1. Ge1 Ir1 Zr1 (P-62m): HSE06 computed band gap 0.0 eV [lab value: Ge1 Ir1 Zr1 (Pnma): band gap = 0 eV (a metal, no gap)]
2. Al3 P1 Sb2 (Imm2): GGA-PBEsol lowest optical phonon at the zone centre (negative if imaginary) 61.45 cm⁻¹, mean lattice thermal conductivity at 300 K 29.35 W/(m K), mean lattice thermal conductivity at 300 K with a single isotope of each element 30.07 W/(m K)
3. Cu2 In1 La1 O4 (P-3m1): SevenNet-0 (machine-learned potential) volume 16 Å³ per atom
4. Al3 Si1 (Pm-3m), cell parameters taken from Al3Ge: r²SCAN (remark: doubtful) density of states within about 0.2 eV of the Fermi level 0.434 states/eV per atom, mean Fermi velocity 10.42 10⁵ m/s